Formula & Symmetry & Case & Functional & Computed band gap [eV] & experiment \\
\hline
ordered Na1.5Li1.5CrF6 & Ia-3d & - & r²SCAN+U & 4.24 & - \\
Na2TiO2S & C2/c & - & HSE & 3.92 & - \\
WBiLaO6 & Pc & - & r²SCAN & 2.44 & - \\
KSiBH6 & R3m & - & HSE & 6.13 & - \\
La2O2CN2 & Cmce & - & HSE & 4.84 & - \\
ordered Sr1.5Ca1.5PCl3 & I2_13 & - & DD-RSH-CAM with spin-orbit coupling & 3.59 & - \\
Zr2Nb2MoAl & Cmcm & - & r²SCAN & 0.00 & - \\
CdSiN2 & I-42d & - & HSE & 3.01 & - \\
monoclinic Ag2CO3 & - & - & HSE & 1.90 & band gap = 2.36 eV (monoclinic, powder, UV-vis diffuse reflectance) \\
PtGe & P6_3/mmc & - & r²SCAN & 0.00 & PtGe (B31, Pnma): band gap = 0 eV (a metal, no gap) \\
La3HfBi5 & P63/mcm & - & r²SCAN+rVV10 & 0.00 & - \\
ordered Cs2Sn0.5Si0.5P2 & P-42m & - & DD-r²SCANH with spin-orbit coupling & 2.12 & - \\
TaScO3F2 & Pba2 & - & r²SCAN & 3.24 & - \\
CsSbO4H4 & C2 & - & HSE & 4.24 & - \\
Sb2O3 & C2/c & without spin polarization & r²SCAN+rVV10 & 2.24 & Sb2O3 (senarmontite, Fd-3m): band gap = 4.2 eV \\
La3Ba2P3H4 & I4/mmm & - & HSE06 with spin-orbit coupling & 0.30 & - \\